Computed values

HSE06@PBE gives a 2D form of silicon phosphide [C2/m, monoclinic] (2 layers) an ionization energy of 5.7 eV.
PBEsol gives the (10-10) wurtzite mercuric telluride surface (8.0 Å film) an ionization energy of 4.9 eV. In the lab, HgTe (F-43m) shows an ionisation energy of 5.5 eV (photoelectric threshold).
PBEsol predicts that the (100) Ga<sub>2</sub>Al<sub>2</sub>P<sub>3</sub>Cl<sub>3</sub> surface [C2, monoclinic] (15.4 Å film) has an ionization energy of 5.6 eV.
PBEsol predicts that the (101) ordered Ca<sub>2</sub>Si<sub>0.5</sub>Ge<sub>0.5</sub> surface [P4/mmm, tetragonal] (16.4 Å film) has an ionization energy of 2.9 eV.
HSE06 predicts that a 2D form of MoSTe (remark: doubtful) has an ionization energy of 6.3 eV.
PBE0@PBE gives the (11-20) surface of MgZnO2 [P3m1] (4.9 Å film) an ionization energy of 7.5 eV.
PBE+D3(BJ) predicts that the (100) surface of Cu2GaBS4 [I-4] (7.6 Å film) has an ionization energy of 5.3 eV.
PBEsol gives the (010) Cs<sub>2</sub>AuCuO<sub>2</sub> surface [C2/m, monoclinic] (11.6 Å film) an ionization energy of 2.4 eV.
PBE+D3(BJ) gives a sheet of ScSbSeTe2 [R3m] (1 layer) (remark: doubtful) an ionization energy of 4.2 eV.
LDA gives the (11-20) ordered In<sub>0.2</sub>Ga<sub>0.4</sub>Al<sub>0.4</sub>As surface [R3m, rhombohedral] (6.1 Å film) an ionization energy of 5.2 eV.
PBEsol predicts that the (001) rutile stannic oxide surface (4.8 Å film) has an ionization energy of 6.2 eV. In the lab, SnO2 (rutile, P42/mnm) shows an ionisation energy of 8.5 eV.
r2SCAN+D3(BJ) gives a sheet of In4TeS3 (remark: doubtful) an ionization energy of 5.8 eV.
AM05 gives the (010) ordered Sr<sub>0.5</sub>Ca<sub>0.5</sub>Cd<sub>2</sub>Sb<sub>2</sub> surface [C2/m, monoclinic] (9.4 Å film) an ionization energy of 3.8 eV.
PBE gives the (11-20) ordered Cd<sub>0.5</sub>Zn<sub>0.5</sub>S surface [R3m, rhombohedral] (6.0 Å film) an ionization energy of 6.0 eV.
r2SCAN+rVV10 predicts that a 2D form of Sb<sub>2</sub>SeTe<sub>2</sub> [R3m, rhombohedral] (3 layers) (remark: doubtful) has an ionization energy of 4.2 eV.
LDA predicts that the (11-20) surface of Si2CGe [P3m1] (8.6 Å film) has an ionization energy of 4.6 eV.
HSE06@PBE predicts that a 2D form of Bi<sub>2</sub>In<sub>2</sub>As<sub>3</sub>Br<sub>3</sub> [Cm, monoclinic] (1 layer) (remark: doubtful) has an ionization energy of 5.5 eV.
r2SCAN+rVV10 gives a 2D form of Mg<sub>4</sub>H<sub>2</sub>O<sub>5</sub> [P-3m1, trigonal] (1 layer) an ionization energy of 3.9 eV.
PBEsol gives the (010) ordered Sc<sub>0.25</sub>Al<sub>0.75</sub>N surface [Cm, monoclinic] (8.0 Å film) an ionization energy of 5.0 eV.
PBE0@PBE gives the (11-20) wurtzite aluminium phosphide surface [P6<sub>3</sub>mc, hexagonal] (15.5 Å film) an ionization energy of 6.5 eV.
rev-vdW-DF2 predicts that a 2D form of boron nitride [P-6m2, hexagonal] (1 layer) has an ionization energy of 6.0 eV.
r2SCAN+D3(BJ) predicts that a 2D form of ordered InTe<sub>0.5</sub>Se<sub>0.5</sub> [P6<sub>3</sub>mc, hexagonal] (2 layers) (remark: doubtful) has an ionization energy of 5.3 eV.
PBEsol predicts that the (100) TiGeO<sub>4</sub> surface [Pmn2<sub>1</sub>, orthorhombic] (4.4 Å film) has an ionization energy of 6.6 eV.
PW91 predicts that the (010) In<sub>3</sub>PAsSb surface [Cm, monoclinic] (4.4 Å film) has an ionization energy of 5.1 eV.
PBE gives the (100) KLiZnS<sub>2</sub> surface [I-4m2, tetragonal] (3.9 Å film) an ionization energy of 4.9 eV.
optB88-vdW gives a (100) film of HfO2 (about 8 Å thick) an ionization energy of 7.5 eV.
PBE gives the (110) ordered Hf<sub>0.5</sub>Zr<sub>0.5</sub>O<sub>2</sub> surface [I4<sub>1</sub>/a, tetragonal] (5.4 Å film) an ionization energy of 5.3 eV.
LDA predicts that a (100)-oriented surface of insoluble anhydrite (calcium sulphate) (7.0 Å film) has an ionization energy of 7.8 eV.
PBEsol+D3(BJ) predicts that a 2D form of gallium(II) sulfide [R-3m, rhombohedral] (1 layer) has an ionization energy of 6.3 eV. In experiments on GaS (P63/mmc), the ionisation energy is 6.5 eV.
HSEsol predicts that a sheet of Pb2SO has an ionization energy of 4.8 eV.
r2SCAN gives the (001) surface of KSbS2 [C2/c] (11.9 Å film) an ionization energy of 5.0 eV.
HSE06 gives a 2D form of As<sub>3</sub>SbSe<sub>3</sub>Te<sub>3</sub> (remark: doubtful) an ionization energy of 5.6 eV.